Computed values

* LiCuO (I4/mmm), +1.12% shear strain between [110] and [001]: PBE calculated electronic band gap 1.48 eV
* GeSiCSn (Pmn21), -3% uniaxial strain along [100]: rSCAN calculated electronic band gap 0.00 eV
* rhombohedral TiRe3S4Te4 (R3m): r2SCAN+SOC calculated electronic band gap 0.00 eV
* monoclinic AuAgPb3 (C2), ε_[001] = -4.5%, uniaxial: PBE calculated electronic band gap 0.00 eV
* monoclinic Ni3Sn4 (C2/m), +1.5% (001) biaxial strain: PBE calculated electronic band gap 0.00 eV; vs observed: unstrained Ni3Sn4 (C2/m): band gap 0 eV (metallic, no gap)
* MoOS (F-43m), +3.6% shear strain between [001] and [110]: PBE calculated electronic band gap 0.29 eV
* SnPtS4 (P3m1): WC calculated electronic band gap 0.62 eV
* trigonal SrCd2Si2 (P-3m1): PW91 calculated electronic band gap 0.00 eV
* tetragonal GdPt2Si2 (I4/mmm): PBEsol calculated electronic band gap 0.00 eV
* Sr2ZrSnO6 (Amm2): PBEsol calculated electronic band gap 2.65 eV
* trigonal Sn2GeSi (P3m1): LDA calculated electronic band gap 0.00 eV
* orthorhombic Ti2SiGe (Pmmm), +1.5% (001) biaxial strain: PBEsol calculated electronic band gap 0.00 eV
* β-Ga2O3 (C2/m), +2% uniaxial strain along [010]: HSE06@PBE calculated electronic band gap 3.55 eV; vs observed: unstrained Ga2O3 (monoclinic beta, C2/m): band gap 4.56 eV (ceramic, UV-vis absorption)
* tetragonal Ti2CO2 (I-4m2), -2.4% (110) biaxial strain: PBE+D3(BJ) calculated electronic band gap 0.82 eV
* trigonal MgZnO2 (P3m1), P3m1-ordered, unlike-pair fraction 17%: HSE06@PBE calculated electronic band gap 3.23 eV; vs observed: Mg0.5Zn0.5O (alloy): band gap 4.5 eV (film)
* orthorhombic InAlN2 (Pmn21): r²SCAN calculated electronic band gap 1.38 eV; vs observed: Al0.5In0.5N (alloy, wurtzite, P63mc): optical gap 2.56 eV (film, sputtered on sapphire, degenerate n-type 10^20-10^21 cm-3, Burstein-Moss shifted)